Relaxed structures from a DFT study of AlAs (F-43m) with Si on 3.12% of the As sites (6.8×10²⁰ cm⁻³); periodic array of neutral dopants, at the undoped r2SCAN lattice

They can include metastable forms, forms that only their symmetry keeps from distorting, and reference structures, such as a clean host or a free molecule. Many lattices were held, and may come from another functional.

A doped cell (32 Al, 31 As and 1 Si atoms), relaxed in r2SCAN on the undoped crystal's lattice:
64
Lattice="11.3574 0 0 0 11.3574 0 0 0 11.3574" pbc="T T T"
Al 8.517 2.841 0
Al 5.68 5.677 0
As 1.415 1.424 1.424
As 7.098 1.419 1.419
As 4.259 4.259 1.419
As 9.938 4.259 1.419
As 1.424 7.094 1.424
As 7.098 7.099 1.419
As 4.263 9.933 1.424
As 9.933 9.942 1.424
Al 8.517 0 2.841
Al 0 2.841 2.841
Al 5.677 2.838 2.838
Al 2.839 5.677 2.841
Al 8.519 5.68 2.838
Al 0.001 8.519 2.834
Al 5.68 8.518 2.841
Al 2.838 11.356 2.834
As 4.259 1.419 4.259
As 9.938 1.419 4.259
As 1.42 4.259 4.259
As 7.098 4.259 4.259
As 4.259 7.099 4.259
As 9.938 7.099 4.259
As 1.42 9.938 4.259
As 7.098 9.938 4.259
Al 5.68 0 5.677
Al 2.839 2.841 5.677
Al 8.519 2.838 5.68
Al 0 5.677 5.677
Al 5.677 5.68 5.68
Al 2.838 8.519 5.684
Al 8.517 8.518 5.677
Al 0.001 11.356 5.684
As 1.424 1.424 7.094
As 7.098 1.419 7.099
As 4.259 4.259 7.099
As 9.938 4.259 7.099
As 1.415 7.094 7.094
As 7.098 7.099 7.099
As 4.263 9.942 7.094
As 9.933 9.933 7.094
Al 0.001 2.834 8.519
Al 5.68 2.841 8.518
Al 2.838 5.684 8.519
Al 8.517 5.677 8.518
Al 0.02 8.538 8.538
Al 5.673 8.519 8.519
Al 2.82 11.338 8.538
Al 8.524 11.356 8.519
As 4.263 1.424 9.933
As 9.933 1.424 9.942
As 1.42 4.259 9.938
As 7.098 4.259 9.938
As 4.263 7.094 9.942
As 9.933 7.094 9.933
Si 1.42 9.938 9.938
As 7.098 9.938 9.938
Al 2.82 8.538 11.338
Al 0.02 11.338 11.338
Al 2.838 2.834 11.356
Al 0.001 5.684 11.356
Al 8.524 8.519 11.356
Al 5.673 11.356 11.356
